First-principles data

[DFT (PBEsol)] AlSc3N4 (C2/m, no. 12), -0.8% equibiaxial strain in (001): strain energy Es = 2.062 meV atom⁻¹, direction-averaged in-plane stress σip (positive for tension) = -3.952 GPa
[PBE+U] Ca3FeF8 (Cmcm): lattice parameter along the a axis = 7.033 angstrom, lattice parameter b = 14.54 angstrom, c = 7.203 angstrom
[DFT (PBE)] InGaAlN3 (Cm), -1.2% biaxial strain in the (010) plane: lattice parameter along the a axis = 12.08 angstrom, lattice parameter b = 3.322 angstrom, c = 7.760 angstrom, crystallographic density Dx = 5.601 g/cm3, avg. NN distance rNN = 1.947 angstrom, distance from aluminum to the closest atom in its first coordination shell = 1.849 angstrom
[r2SCAN meta-GGA] MnCd3As2I2 (P3m1, no. 156), spin polarization neglected: DOS within ~0.4 eV of EF = 0.539 states/eV per atom
[HSE06@PBE] InBa2SbSe5 (Cmc2_1, no. 36), -3% equibiaxial strain in (001): calculated energy band gap = 1.6 eV [experiment: unstrained InBa2SbSe5 (Cmc21): band gap = 1.92 eV (powder)]
[r2SCAN meta-GGA] MoTe4Br, 2D form, uniaxial ΔL/L0 = -1% along the in-plane direction orthogonal to a shortest lattice vector: electron affinity = 4.0 eV
[DFT (PBE)] Ge2Sc2Te5 (Cm, no. 8): volume = 30 Å³ per atom
[r2SCAN meta-GGA] Zn2Cd (P6/mmm, no. 191): volume = 17 Å³ per atom